- monoclinic barium neodymium niobate in C2/m, monoclinic: GGA-PBE average volume per atom 16.1 Å^3/atom [experiment: volume 15.69 Å³/atom (diffraction)]
- orthorhombic LiBaVS4 in I222, orthorhombic: GGA-PBE average volume per atom 26.0 Å^3/atom
- monoclinic RbKPb2S3 in Cc, monoclinic: r2SCAN+rVV10 average volume per atom 32.6 Å^3/atom
- rhombohedral LuNi3 in R-3m, rhombohedral: GGA-PBE average volume per atom 14.0 Å^3/atom
- orthorhombic KMnO2 in Pmn2_1, orthorhombic: r2SCAN+rVV10 average volume per atom 13.1 Å^3/atom
- monoclinic Bi3Ni4S3 in P2_1/m, monoclinic: r2SCAN+rVV10 average volume per atom 18.4 Å^3/atom
- Ba2HfSnO6 in P-3m1: HSE average volume per atom 14.8 Å^3/atom
- cubic rhenium tetrachloride in Pm-3m, cubic: r²SCAN average volume per atom 21.0 Å^3/atom
- Gd2BeO4 in Pna21: r²SCAN average volume per atom 11.4 Å^3/atom
- hexagonal Ba3VN3 in P6_3/m, hexagonal: r²SCAN average volume per atom 24.6 Å^3/atom
- Y2AuIn in Fm-3m: r²SCAN average volume per atom 25.0 Å^3/atom
- tetragonal chromium selenide bromide in I4_1md, tetragonal: GGA-PBE average volume per atom 24.0 Å^3/atom